We ran PBEsol on Pt2Ru2GeSi3 (space group Pm) (+3% biaxial strain in the (001) plane, other dimensions held) (remark: doubtful) and found that its DOS within ~0.2 eV of EF is 0.167 states/eV per atom.

When a sheet of GeAsSe (+1% uniaxial strain in its plane, at right angles to a shortest lattice vector) is calculated with SevenNet-l3i5 (machine-learned potential), the lowest zone-center optical phonon frequency (negative if imaginary) is 20.57 1/cm.

We ran LDA (VWN) on a 2D form of SnSeTe and found that its calculated bandgap energy is 0.00 eV.

We ran r2SCAN on monoclinic hafnium molybdenum vanadium oxide (HfMoV₂O₈) (space group P2) and found that its magnetic moment is 0.33 μB/atom.

We ran LDA on trigonal Ge₂Ga₂Te₅ (space group P3̄m1) (with the lattice vectors of Ge₂Sb₂Te₅) and found that its lowest zone-center optical phonon frequency (negative if imaginary) is -76.76 1/cm.

When tetragonal intermetallic La₇Mn₂Al (space group P4/mbm) is calculated with PBE, the unit-cell parameter a is 12.42 Å and the lattice parameter c is 3.977 Å.

We ran PBEsol on tetragonal copper zinc sulfide (Cu₃Zn₂S₅) (space group I4/mmm) and found that its density is 5.472 g/cm3, its avg. NN distance rNN is 2.413 Å, its unit-cell parameter a is 3.462 Å, its lattice parameter c is 24.39 Å and its ⟨d⟩ from the Cu site to its 6 NNs is 2.439 Å.

We ran PBEsol on cubic SrCaHfNbO₆ (space group F4̄3m) and found that its DOS within ~0.2 eV of EF is 0.212 states/eV per atom.

We ran PBE on orthorhombic intermetallic Mn₂Fe₃Pt₄Ni₃ (space group Amm2) (uniaxial strain ε = -1.5% along [001]) and found that its V/N is 13.3 Å^3/atom.

We ran PBEsol on tetragonal tungsten vanadium nitride (W₄VN₅) (space group I4/m) and found that its DOS within ~0.2 eV of EF is 0.542 states/eV per atom, its spin polarization near the Fermi level is 54.57 % and its maximum local spin moment is 1.733 μB.

When rock-salt GaN (space group Fm-3m) is calculated with LDA, the polycrystalline Poisson's ratio ν (Hill average) is 0.226, the longitudinal acoustic velocity (polycrystalline average) is 7.852 km/s, the transverse sound velocity vt of the polycrystalline aggregate is 4.670 km/s and the Debye temperature (elastic) is 732.4 K. Experiment gives GaN (P63mc) a Poisson's ratio of 0.255 (isotropic average of measured elastic constants), a longitudinal speed of sound of 7.8 km/s (from the single-crystal elastic constants) and a transverse speed of sound of 4.444 km/s (single crystal, average of measured single-crystal elastic constants). Experiment gives GaN (wurtzite, P63mc) a Debye temperature of 600 K.

We ran PBE on epsilon-Ag₃Sn ((010) in-plane biaxial strain of +0.8%) and found that its unit-cell parameter a is 4.936 Å, its unit-cell parameter b is 6.014 Å, its lattice parameter c is 5.276 Å, its density is 9.380 g/cm3, its avg. NN distance rNN is 2.985 Å and its smallest first-neighbour distance of silver is 2.978 Å. As measured, Ag3Sn (Pmmn) has a = 2.99, c = 4.81 Å (on the paper's own axes). As measured, unstrained Ag3Sn (Cu3Ti type (oP8), Pmmn) has a density of 9.93 g/cm³.